According to EAM (force field), MgTaPd6 (P4/mmm) has a wavenumber of the lowest-lying optical phonon at the Brillouin zone centre (negative if imaginary) of 82.83 cm-1.
At the rVV10 level, C₁₀H₂₄N₂O₄ (C2/m) (remark: doubtful) shows a direction-averaged hole mass mh (harmonic mean) of 4.130 m_0.
According to LDA, MgZnSSe (P2/m) (at 9 GPa) has an average DOS within approximately ±0.2 eV of the Fermi level of 0.181 states/eV per atom.
At the optB88-vdW level, beta-zinc pyrovanadate (+1.8% [010]/[100] shear strain) shows a direction-averaged hole mass mh (harmonic mean) of 1.998 m_0.
At the MACE-MPA-0 (machine-learned potential) level, In₄NPSb₂ (R3m) (+1.5% (0001) biaxial strain) shows a V/N of 29 Å3/atom.
At the PBEsol+DMFT level, FePt₆Zn (P4/mmm) shows a highest long-lived on-site d-electron moment in the paramagnetic (PM) phase of 2.826 Bohr magnetons and a highest instantaneous on-site magnetic moment of the d electrons of 2.985 Bohr magnetons.
According to r²SCAN, MnFe₂Cd (P4/mmm) has a total magnetic moment per atom of 2.3 μB/atom.
According to PET-MAD-S 1.6 (machine-learned potential), CuPN2 (I-42d) (+2.4% biaxial strain in the (001) plane, other dimensions held) has an energy relative to the unstrained structure of 13.14 meV atom⁻¹ and a mean biaxial stress (tension positive) of 8.635 GPa.
According to WC, Nb₄Mo₃Ru (Pmmm) (+2% (001) biaxial strain) has an average DOS within approximately ±0.2 eV of the Fermi level of 0.611 states/eV per atom.
At the TPSS level, ZnPtO3 (Cmmm) shows a direction-averaged hole mass mh (harmonic mean) of 1.379 m_0.
At the PET-OMat-S (machine-learned potential) level, Zr4SnC2Sb (P-6m2) shows a bulk modulus B of 127 GPa.
At the r2SCAN+D3(BJ) level, NbPtS2TeSe (P1) shows an average DOS within approximately ±0.4 eV of the Fermi level of 0.496 states/eV per atom and a relative energy vs. the P1 ordering with 80% heteroatomic pairs of 22.08 meV atom⁻¹.
According to HSE06, Ba₂CoCuN (P4/mmm) (remark: without LO-TO splitting) has a top zone-centre optical mode of 762 cm-1.
According to PET-OMat-S (machine-learned potential), Hf₃Pd₄Si₄ (Immm) has a bulk modulus B of 166 GPa.
At the HSE06 level, In₅Ga₂ScN₈ (P3m1) shows a calculated band gap of 1.3 eV.
According to r2SCAN+rVV10, MnRuBr₆ (C2/m) (-1.6% (010) biaxial strain) has a total magnetic moment per atom of 0.8 μB/atom.
According to r2SCAN+rVV10, manganese disulfide (R3̄m) has a calculated band gap of 0.5 eV. Experimentally, MnS2 (Pa-3) has a band gap of 2.0 eV (approximate value quoted from Zhou et al.).
According to PBEsol+SOC, Rb4IrS4 (C2/m) (remark: not the ground state) has a total magnetic moment per atom of 0.3 μB/atom.
At the MACE-MPA-0 (machine-learned potential) level, ordered YAs₀.₂₅Sb₀.₇₅ (Cmmm) shows a wavenumber of the lowest-lying optical phonon at the Brillouin zone centre (negative if imaginary) of 64.50 cm-1.
At the r²SCAN level, RhCo₃ (P6̄m2) (in the FeCo₃ lattice) shows a total magnetic moment per atom of 1.5 μB/atom.
According to GW (G0W0 from r2SCAN), Cs₂NiTeO₆ (P3̄m1) (at 8 gigapascals) has a calculated band gap of 3.9 eV.
According to r²SCAN, BaMnNiAs₂ (I4̄m2) (spin spiral, turn angle 120°) has a total magnetic moment per atom of 0.0 μB/atom.
According to SCAN+rVV10, Nb₃AlN (Cmcm) (in the Nb₃GaN lattice) has an average DOS within approximately ±0.2 eV of the Fermi level of 0.501 states/eV per atom.
According to MN12-SX, Na2LiFeH6 (Fm-3m) has a max. atomic spin moment ms of 1.178 Bohr magnetons.